{"compound": "delafossite copper indium oxide", "space_group": "R-3m", "method": "HSE06", "a [Å]": 3.310, "lattice parameter c [Å]": 17.34, "density [g/cm3]": 6.368, "average nearest-neighbour interatomic distance [Å]": 1.924, "average distance d_avg from In to the 6 nearest atoms [Å]": 2.182, "lab value": "a = 3.292, c = 17.388 Å (delafossite)"}
{"compound": "Zn3PtCa (110)", "space_group": "Cmcm", "system": "10.3 Å thick", "method": "r²SCAN", "DOS near E_F (about ±0.2 eV) [states/eV per atom]": 0.381}
{"compound": "Pt2HfS3Se3", "space_group": "Cm", "system": "two-dimensional crystal, thickness of 2 layers", "method": "r2SCAN+D3(BJ)", "m_e* [m0]": 0.79}
{"compound": "ZnCu4Mg5 (110)", "space_group": "P4/mmm", "system": "8.8 Å thick", "method": "WC", "DOS near E_F (about ±0.2 eV) [states/eV per atom]": 0.320}
{"compound": "ZnHg2La", "space_group": "Fm-3m", "system": "point defect Sn_{Zn}, 1/8 substitution", "method": "PET-OMat-S (machine-learned potential)", "substitutional energy [eV]": -0.7}
{"compound": "V2BiYO8", "space_group": "I-4m2", "method": "HSE06", "calculated bandgap [eV]": 4.2, "lab value": "Bi0.5Y0.5VO4 (alloy, I41/amd): band gap 2.7 eV (diffuse reflectance onset)"}
{"compound": "AuPdPtTi", "space_group": "I-4m2", "method": "EAM (force field)", "single-crystal elastic constant C44 [GPa]": 58.62, "VRH Poisson's ratio": 0.409, "speed of sound (longitudinal, polycrystalline) [km/s]": 3.930, "polycrystalline shear wave velocity [km/s]": 1.543, "Debye temperature Θ_D from the average sound velocity [K]": 206.1}
{"compound": "HgZr", "space_group": "P4/mmm", "system": "point defect Ti_{Zr}, 1/16 substitution", "method": "r²SCAN", "remark": "doubtful: the cells may be in different spin or electronic states, so their differences needn't come from the stated change", "substitutional energy [eV]": 0.0}
{"compound": "1T-PtSe2", "space_group": "P-3m1", "system": "Hf substituting for Pt, 1 in 9", "method": "rVV10", "remark": "doubtful: it relaxed to a cell whose proportions differ from the given one's by over 8%", "DOS near E_F (about ±0.4 eV) [states/eV per atom]": 0.261}
{"compound": "YGe2TaO8", "space_group": "I-4m2", "system": "neutral Ge vacancy (site 1 of 2), 36-atom cell", "method": "PBEsol+SOC", "total spin moment per cell [Bohr magnetons]": 3.999, "maximum spin magnetic moment on a single atom [Bohr magnetons]": 0.617, "maximum absolute m_orb over all atomic sites [Bohr magnetons]": 0.005}
{"compound": "Rb2Cs3I5", "space_group": "C2/m", "method": "HSE06", "ΔH_f [eV per atom]": -1.7}
{"compound": "Fe3GaSn2", "space_group": "P6/mmm", "system": "neutral Fe vacancy, 36-atom cell, from the pure elements", "method": "PBEsol", "remark": "doubtful", "formation energy [eV]": 1.4}
{"compound": "Ga2IrHf5", "space_group": "Fmmm", "system": "point defect Ir_{Ga}^{0}, 32-atom supercell, elemental reference states", "method": "MS-B86bl", "remark": "doubtful: it includes the strain energy of another functional's geometry", "formation energy [eV]": -0.8}
{"compound": "Zr3TiTe8", "space_group": "R-3m", "system": "sheet, 3 layers", "method": "r2SCAN+SOC", "calculated bandgap [eV]": 0.0}
{"compound": "SnPdPt6", "space_group": "P4/mmm", "system": "point defect Vac_{Pd}^{0}, 32-atom supercell, elemental reference states", "method": "PBEsol", "formation energy [eV]": 1.1}
{"compound": "PdNb2 (100)", "space_group": "Fmmm", "system": "3.6 Å thick", "method": "PBEsol", "surface energy [J m-2]": 2.5}